Calculated properties

HSE12s run on Cs4H4TeSSe2 [Cm, no. 8] finished: volume = 35.8 Å³ per atom
MS-B86bl run on AgBi3O6 [P2/m] finished: volume = 15.7 Å³ per atom
MACE-MPA-0 (machine-learned potential) run on MnCo2CuN [P4/mmm] finished: volume = 10.6 Å³ per atom
r²SCAN+rVV10 run on δ-NbNi3, uniaxial [010] strain of -1% finished: volume = 11.9 Å³ per atom; vs experiment: unstrained NbNi3 (Pmmn): volume = 12.44 Å³/atom (diffraction)